compound; space group; theory; atomic volume [Å³ per atom]; lab value
SmCu2Si2; I4/mmm; r²SCAN; 16.0; -
CsB4CN3; P63/mmc; r²SCAN; 15.1; -
BaB4O7; Pmn21; r²SCAN; 8.9; -
CrB-type SrGe; -; PBE; 29.3; volume = 28.46 Å³/atom (diffraction)
LaHoAl4; F-43m; r²SCAN; 21.1; -
A15 Mo₃Si; Pm3̄n; r²SCAN; 14.6; volume = 14.58 Å³/atom (diffraction)
calcite CaCO₃; -; r²SCAN+rVV10; 12.1; volume = 12.20 Å³/atom (diffraction)
LiYS₂; R3̄m; r²SCAN+rVV10; 20.1; -
La2MgAl2S7; P21; r²SCAN; 24.4; -
K₄Ru₄Zn₂As₅; I4/mmm; r²SCAN+rVV10; 21.2; -
YPt; Pm3̄m; PBE; 21.4; -
Hf₄CS; P6₃/mmc; r²SCAN; 17.7; -